Simulation summary

Calculations on SrY2Ge4O12 (P4/nbm) with r2SCAN yield a mean atomic volume of 13.9 Å3/atom.
With r2SCAN, we obtain for Sr2Ru2O9 (P-1) a mean atomic volume of 15.3 Å3/atom.
Calculations on orthorhombic Ti₆Nb₂N₈Te (Cmmm) with r2SCAN yield a mean atomic volume of 12.7 Å3/atom.
With r2SCANh, we obtain for SrZn15S16 (P3m1) a mean atomic volume of 20.4 Å3/atom.
Calculations on RbNa2Al4Ti6N13 (P-3m1) with r2SCAN+rVV10 yield a mean atomic volume of 10.9 Å3/atom.
With r2SCAN, we obtain for Fe2AlB2 (Cmmm) a mean atomic volume of 9.0 Å3/atom. Experiment gives Fe2AlB2 (Cmmm) a volume of 9.28 Å³/atom (diffraction).
Calculations on rhombohedral Bi₈Sc₇Ir(BO₃)₁₆ (R3̄) with r2SCAN yield a mean atomic volume of 11.4 Å3/atom.
Calculations on monoclinic SrTeO₃ (P2₁/c) with r2SCAN+rVV10 yield a mean atomic volume of 16.8 Å3/atom. As measured, SrTeO3 (C2) has a volume of 17.89 Å³/atom (295 K, diffraction).
Calculations on orthorhombic Be₄CdPo₃Te₂ (Imm2) with r2SCAN yield a mean atomic volume of 26.4 Å3/atom.
Calculations on AlGeTe (P-3m1) with vdW-DF3-opt2 yield a mean atomic volume of 28.2 Å3/atom.
Calculations on hexagonal BeSe (P6₃mc) with r2SCAN+rVV10 yield a mean atomic volume of 17.1 Å3/atom.
With r2SCAN, we obtain for orthorhombic RbVMoO₆ (Pnma) a mean atomic volume of 15.2 Å3/atom.
Calculations on monoclinic Ti₅Fe₂Ru₈Sn₂Si₃ (Cm) with r2SCAN+rVV10 yield a mean atomic volume of 13.6 Å3/atom.
With r2SCAN, we obtain for LiCaPtIn (F-43m) a mean atomic volume of 19.5 Å3/atom.
With r2SCAN, we obtain for MnN (Cm) a mean atomic volume of 9.4 Å3/atom.
With r2SCAN, we obtain for triclinic Sc₂Nb₂F₁₃ (P1̄) a mean atomic volume of 13.9 Å3/atom.
With r2SCAN, we obtain for tetragonal KLiRh₂Pb₅ (I4/mcm) a mean atomic volume of 26.3 Å3/atom.
With r2SCAN+U, we obtain for triclinic Gd₇Cu₁₆HfO₃₂ (P1) a mean atomic volume of 11.0 Å3/atom.
Calculations on tetragonal Sc₂CO (I4₁/amd) with r2SCAN yield a mean atomic volume of 11.9 Å3/atom.
Calculations on tetragonal BaIn₂Te₄ (I4̄) with r2SCAN+rVV10 yield a mean atomic volume of 38.4 Å3/atom.
Calculations on CsHf3Ru3Ir8Sb2 (P4/mmm) with r2SCAN yield a mean atomic volume of 18.9 Å3/atom.
With r2SCAN, we obtain for Y4Si2O7S3 (I41/amd) a mean atomic volume of 14.5 Å3/atom. When it is measured, the volume is 14.46 Å³/atom (100 K, diffraction).
With r2SCAN+rVV10, we obtain for monoclinic ordered CuHg₀.₅Zn₂.₅AlTe₅ (C2) a mean atomic volume of 28.4 Å3/atom.
Calculations on cubic ZnInF₃ (Pm3̄m) with r2SCAN yield a mean atomic volume of 14.0 Å3/atom.
With r2SCAN, we obtain for V3WC4 (Pm-3m) a mean atomic volume of 9.3 Å3/atom.
Calculations on tetragonal ordered Cd₀.₂₅Zn₀.₇₅Te (I4̄2m) with r2SCAN yield a mean atomic volume of 30.1 Å3/atom.
Calculations on monoclinic ordered Ba₀.₅Sr₀.₅SnS₂ (Pc) with r2SCANh yield a mean atomic volume of 28.1 Å3/atom.
Calculations on cubic ZnAl₂Se₄ (Fd3̄m) with r2SCAN yield a mean atomic volume of 21.2 Å3/atom. As measured, ZnAl2Se4 (I-4) has a volume of 23.58 Å³/atom (diffraction).
With r2SCAN+rVV10, we obtain for monoclinic Sr₃IrO₆ (P2₁/c) a mean atomic volume of 14.5 Å3/atom.
Calculations on tetragonal DyRe₄Al₈ (I4/mmm) with r2SCAN yield a mean atomic volume of 15.9 Å3/atom.
With r2SCAN, we obtain for orthorhombic inverse perovskite Ca₃SiO (Pnma) a mean atomic volume of 20.8 Å3/atom. Experiment gives Ca3SiO (Pnma) a volume of 20.98 Å³/atom (diffraction).
Calculations on monoclinic Si₃₉BC₃₉As (Cm) with r2SCAN yield a mean atomic volume of 10.4 Å3/atom.